DFT results

Formula & Space group & Theory & Result & measured \\
\hline
cuprokalininite (CuCr$_{2}$S$_{4}$) & - & r2SCAN meta-GGA & cell volume per atom 17.0 Å3/atom & volume 16.86 Å³/atom (diffraction) \\
GaAl2(PO4)3 & C2 & r2SCAN meta-GGA & formation energy from the elements -2.68 eV/atom & - \\
SrSiN$_{2}$ & P2$_{1}$/c & r2SCAN+rVV10 & bulk modulus K 114 GPa & - \\
NiAs-type TiS & - & r2SCAN meta-GGA & magnetization M 0.00 μB/atom & - \\
hexagonal ZrP (10$\bar{1}$2) surface & - & r2SCAN meta-GGA & surface energy σ 1.69 J/m2 & - \\
RuB & F$\bar{4}$3m & r2SCAN meta-GGA & ρ 7.29 g/cc; E$_{hull}$ (compound itself excluded from the hull) 830 meV/atom; atomization energy per atom 5.75 eV/atom; DOS(E$_{F}$) 0.58 per eV per atom & - \\
Na$_{2}$ZnGeO$_{4}$ & Pc & GLLB-SC & calculated E$_{g}$ (GLLB-SC) 5.74 eV & - \\
Sr$_{3}$Sb$_{2}$O$_{6}$ & P$\bar{1}$ & r2SCAN meta-GGA & G 26 GPa; Young's modulus (Y) 66 GPa & - \\
Na2Ti4O9 & C2/m & r2SCAN+DMFT at 600 K, paramagnetic & largest DMFT instantaneous local moment m$_{inst}$ along the spin quantisation axis 1.18 μB; maximum persistent local moment μ$_{loc}$ (one Cartesian component, paramagnetic DMFT) 0.04 μB & - \\
MnCo$_{8}$ & I4/mmm & r2SCAN meta-GGA & ρ 8.71 g/cc; E$_{hull}$ (compound itself excluded from the hull) 44 meV/atom; atomization energy per atom 4.57 eV/atom; DOS(E$_{F}$) 0.59 per eV per atom & - \\
Ag$_{2}$NiO$_{2}$ & C2/m & r2SCAN meta-GGA & formation energy from the elements -0.61 eV/atom & - \\
Cu$_{3}$NbO$_{4}$ & I$\bar{4}$2m & r2SCAN meta-GGA & cell volume per atom 12.3 Å3/atom & - \\